Calculated properties

r2SCAN predicts that germanium-site antimony in hafnium germanate (HfGeO4) [I41/a, No. 88] (1 in every 4 substituted) has a net magnetic moment of the simulation cell (spin only) of 1 Bohr magnetons and a highest spin magnetic moment among all atomic sites of 0.262 Bohr magnetons. PBE+D3(BJ) gives a two-dimensional structure of Sn5MgO6 [Pm, No. 6] (1 layer thick) a calculated minimum direct energy gap of 2.800 eV. HSE06 predicts that the (10-10) facet of VAlC2 [P63mc, No. 186] (14.2 Å thick layer) (remark: doubtful: the step to a band edge, which was taken from another method's bands, may not hold here) has a calculated minimum direct energy gap of 0.538 eV. PBE gives Al5Cd [P2/m, No. 10] a unit-cell edge length a of 5.120 angstrom, a lattice parameter b of 2.893 angstrom, a c of 7.205 angstrom, a ρ_calc of 3.851 g cm⁻³, an average nearest-neighbour interatomic distance of 2.838 angstrom and a cell angle beta (conventional cell) of 91.73 deg. HSE06@PBE predicts that the (11-20) facet of ZnHgSSe [R3m, No. 160] (6.1 Å thick layer) has an electron affinity (EA) of 4.06 eV. r2SCAN gives a neutral vacant indium site in InAg4 [P-6m2, No. 187] (indium-rich, 40 atoms/cell) (remark: doubtful: it includes the strain energy of another functional's geometry) a formation energy E_f of -0.38 eV. MACE-MPA-0 (machine-learned potential) predicts that ferroelectric lithium metatantalate has a volume per atom of 10.9 A^3/atom. As measured, LiTaO3 (R3c) has a volume of 10.57 Å³/atom (293 K, diffraction). r²SCAN+D4 predicts that the (10-10) surface of wurtzite CdS [P63mc] (7.1 Å film) has a γ_surf of 0.50 J/m^2. HSE06@PBE gives Cd2PI [P3m1, No. 156] a calculated minimum direct energy gap of 0.827 eV. revPBE predicts that the (11-20) facet of Mo3NbTa [R3m, No. 160] (9.1 Å thick layer) (remark: doubtful: it includes the strain energy of another functional's geometry) has a γ_surf of 2.67 J/m^2. rev-vdW-DF2 gives Bi substituting for S (next to 1 Mo and 2 Nb) in NbWMo2S8 [Pmm2] (1 in 16) a unit-cell edge length a of 3.174 angstrom, a lattice parameter b of 12.88 angstrom, a c of 5.537 angstrom, a mean distance between the dopant and its 3 nearest neighbours of 3.000 angstrom and a change in average atomic volume of 4.132 %. PBEsol predicts that zirconium-site lead (next to 6 N) in Zr3CN2 [P-3m1, No. 164] (1 in every 12 substituted) has a ΔE_sub of 6.75 eV. GFN1-xTB (tight binding) predicts that carborundum (SiC) [P63/mmc, No. 194] has a density of states within about 0.4 eV of the Fermi energy of 0.000 states/eV per atom. PBEsol gives the (001) facet of B1 zirconium(IV) carbide (7.1 Å thick layer) a calculated VBM–CBM gap of 0.00 eV. PET-OMAD-S (machine-learned potential) predicts that Ga7InAs7Se [P1, No. 1] (close dopant pair) has a pairwise interaction energy ΔE_int (positive = repulsive) of 0.327 eV. HSE06@PBE gives Ga3In9Se9Te2S [P31m, No. 157] a calculated VBM–CBM gap of 0.81 eV.